Computed values

In2GeI8 [C2/m]
functional: r2SCAN+rVV10
per-atom electron population of the occupied I(5p) states: 5.2
occupied I 5p band center relative to the valence band maximum: -1.66 eV

rock-salt PbTe [Fm-3m]
functional: GW (G0W0 from r2SCAN)
theoretical Eg (direct): 1.24 eV
Z factor at the valence band edge: 0.77
Z factor at the conduction band edge: 0.79
theoretical E_gap with SO coupling: 0.29 eV
theoretical smallest direct gap including spin–orbit coupling (SOC): 0.29 eV
lab value: smallest direct gap 0.32 eV (rocksalt, 300 K), band gap 0.19 eV (rock salt, 4 K, earlier experiment)

C15H14BrNO4 [P1]
functional: hybrid DFT (HSE06)
theoretical Eg: 5.61 eV

Ba2SiO4 [P2_1/m]
functional: r2SCAN shifted to the HSE06 gap
n∞: 1.74
ε∞: 3.02
refractive index n (λ = 589 nm): 1.76
long-wavelength refractive-index anisotropy: 0.024
birefringence value (Δn) at λ = 589 nm: 0.025
Abbe number: 51
lab value: Ba2SiO4 (Pnma): refractive index 1.81 (at 589 nm, least principal value, immersion)

Ag2Cs3I7 [I4/mmm]
functional: r2SCAN+rVV10
plasma frequency: 2.19 eV
rms band velocity at the Fermi level: 5.87 ×10⁵ m/s
figure of merit ρ0λ: 61.5 ×10⁻¹⁶ Ω m²
lowest plasma frequency ωp: 0.33 eV
maximum Drude plasma frequency: 2.67 eV
figure of merit ρλ along the optimal transport axis: 41.4 ×10⁻¹⁶ Ω m²

CaAgP [P21/m]
functional: DFT (r2SCAN)
rate of change of the band gap with pressure: 31.6 meV/GPa
theoretical band-gap deformation potential dE_g/d ln V: -2.30 eV
theoretical direct band gap deformation potential ∂Eg,dir/∂ln V: -2.30 eV
bulk modulus under hydrostatic loading: 73.0 GPa

Ga4Fe3 [C2/m]
functional: DFT (r2SCAN)
logarithmic volume derivative of the magnetic moment: 0.90
bulk modulus under hydrostatic loading: 124 GPa

TaPrO4 [P2_1/c]
functional: r2SCAN shifted to the HSE06 gap
remark: 4f levels left out
direct-transition absorption onset at α = 1 × 10⁴ cm⁻¹: 5.31 eV
theoretical absorption onset energy minus bandgap: 0.13 eV
direct-transition absorption onset at α = 10 × 10⁴ cm⁻¹: 5.58 eV
direct absorption coefficient at 589 nm: 0.00 per μm
ideal PCE at 0.5 μm absorber thickness (direct transitions only): 0.0 %

SnAlCaH [P3m1]
functional: r2SCAN + spin-orbit coupling
band gap Eg including spin-orbit coupling (r2SCAN): 0.59 eV

MgIn2Ga6 [P6/mmm]
functional: DFT (r2SCAN)
ΔEf: 0.08 eV atom⁻¹

Ga2Pt8Ta [C2/m]
functional: DFT (r2SCAN)
Fermi-level DOS projected onto Ta 5d orbitals (per eV per Ta atom): 0.60
Fermi-level DOS projected onto Pt 5d orbitals (per eV per Pt atom): 0.67
Fermi-level DOS projected onto Ga 4s orbitals (per eV per Ga atom): 0.091
Fermi-level DOS projected onto Ga 4p orbitals (per eV per Ga atom): 0.27

Au2SrP [I-4m2]
functional: DFT (r2SCAN)
real relative permittivity (n² − k²) at 633 nm: 9.3
optical dielectric constant (imaginary part, 633 nm): 4.6